## Pt2AlIn2 (Cm)
PET-OMat-S (machine-learned potential) results
volume: 19.5 Å³/atom

## RbSrSb (P4/nmm, No. 129)
TM results
volume: 44.6 Å³/atom

## Cu2CdSnTe4 (Fmm2, No. 42)
GGA-PBEsol results
volume: 29.4 Å³/atom

## Ca2LaInSe2S2 (P2/m)
HSE results
volume: 27.1 Å³/atom

## CeRuAsO (P4/nmm, No. 129)
GGA-PBEsol results
volume: 16.3 Å³/atom

## Rh3Al4 (C2/m, No. 12)
BEEF-vdW results
volume: 15.0 Å³/atom

## Hf3Pt (Pm-3n)
MACE-MPA-0 (machine-learned potential) results
volume: 19.7 Å³/atom

## UO2F2 (R-3m, No. 166)
r2SCAN+D3(BJ) results
volume: 15.7 Å³/atom
lab value: volume 16.03 Å³/atom (diffraction)

## Ti2CPb (C2/m, No. 12)
HSE results
volume: 15.5 Å³/atom

## MoPtNi2 (I-4m2, No. 119)
EAM (force field) results
volume: 12.9 Å³/atom

## ScNbCo2Sb2 (Pmn21, No. 31)
HSE results
volume: 17.5 Å³/atom

## NiCuAl (I4mm, No. 107)
MACE-MPA-0 (machine-learned potential) results
volume: 12.1 Å³/atom

## LaYMo2O8 (I-4m2, No. 119)
r2SCAN+rVV10 results
volume: 15.1 Å³/atom

## ordered Sc2LiAl1.5Ga0.5 (Amm2, No. 38)
HSE results
volume: 20.0 Å³/atom

## Au3InSbBi (P21/m, No. 11)
GGA-PBEsol results
volume: 22.3 Å³/atom

## PbSnO3 (C2/m)
r²SCAN results
volume: 15.6 Å³/atom
lab value: PbSnO3 (Fd-3m): volume 15.39 Å³/atom (diffraction)

## Zr2N2AtI (C2/c, No. 15)
HSE06+D3 results
volume: 25.1 Å³/atom

## Ba2SrGa (P4/mmm, No. 123)
r2SCAN+SOC results
volume: 47.2 Å³/atom

## Mg3Se2S (Cm, No. 8)
GGA-PBEsol results
volume: 24.9 Å³/atom

## ScZr2Co (Pnma, No. 62)
r²SCAN results
volume: 20.2 Å³/atom

## corundum-type V2O3 (R-3c, No. 167)
r²SCAN results
volume: 10.1 Å³/atom
lab value: volume 9.88 Å³/atom (diffraction)

## CaAgAsO4 (I-4, No. 82)
MACE-MPA-0 (machine-learned potential) results
volume: 19.0 Å³/atom

## Rb2KP (Cmcm, No. 63)
HSE results
volume: 38.6 Å³/atom

## La2Rh2In (P4/mbm, No. 127)
GGA-PBEsol results
volume: 22.5 Å³/atom